{"formula": "Hf3GeO8", "sg": "I-42m, #121", "xc": "r2SCAN", "volume [Å³/atom]": 11}
{"formula": "V2O5", "sg": "Pmmn, #59", "xc": "HSE06", "volume [Å³/atom]": 14, "experiment": "volume = 12.80 Å³/atom (292 K, diffraction)"}
{"formula": "Ti2Fe7Al2Si", "sg": "Immm, #71", "case": "(100) face", "xc": "r2SCAN", "surface energy [J/m2]": 2.2}
{"formula": "X2-Y2SiO5", "sg": "C2/c, #15", "case": "(20-1) face", "xc": "r2SCAN", "ionization energy [eV]": 6.6}
{"formula": "BaPbTi2O6", "sg": "I4mm, #107", "xc": "r2SCANh", "net magnetic moment [μB/atom]": 0.0}
{"formula": "K2LiTaSe2S2", "sg": "Fmm2, #42", "xc": "r2SCAN", "electronic permittivity by r2SCAN": 4.38}
{"formula": "ordered Hf0.75Zr0.25B", "sg": "Pm, #6", "xc": "r2SCAN", "volume [Å³/atom]": 13}
{"formula": "Ga4SiSe4", "sg": "I-4, #82", "xc": "HSE06", "computed band gap [eV]": 2.3}
{"formula": "Cu5Co4AlO10", "sg": "R-3m", "xc": "r2SCAN+U", "bulk modulus [GPa]": 197}
{"formula": "Ir2Sn3", "sg": "P63/mmc, #194", "xc": "r2SCAN", "density [g/cm³]": 11.92, "cohesive energy [eV/atom]": 5.07, "states at Fermi level [per eV per atom]": 0.318}
{"formula": "Ag(C3H4N2)2(BF4)", "sg": "P-1", "xc": "HSE06", "computed least direct gap [eV]": 4.92}
{"formula": "Rb2BaGeTe4", "sg": "P21212, #18", "xc": "HSE06", "computed band gap [eV]": 1.5}
{"formula": "NaTaO2", "sg": "P21/m, #11", "case": "(10-1) face", "xc": "r2SCAN", "surface energy [J/m2]": 0.9}
{"formula": "Zr5PtPb2", "sg": "I4/mcm, #140", "xc": "r2SCAN", "net magnetic moment [μB/atom]": 0.0}
{"formula": "YAuH2", "sg": "P4/nmm, #129", "xc": "PBEsol", "net magnetic moment [μB/atom]": 0.0}
{"formula": "KB3S5", "sg": "P1, #1", "xc": "an independent-particle absorption spectrum (r2SCAN+rVV10, shifted to HSE06's gap)", "photon energy at which absorption reaches 1 per μm [eV]": 3.60, "long-wave birefringence by independent particles": 0.309, "spread of the onset of absorption between polarisations [eV]": 0.27, "long-wave refractive index by independent particles": 2.11, "electronic permittivity by independent particles": 4.45, "computed height of the onset of absorption above the band gap [eV]": 0.02}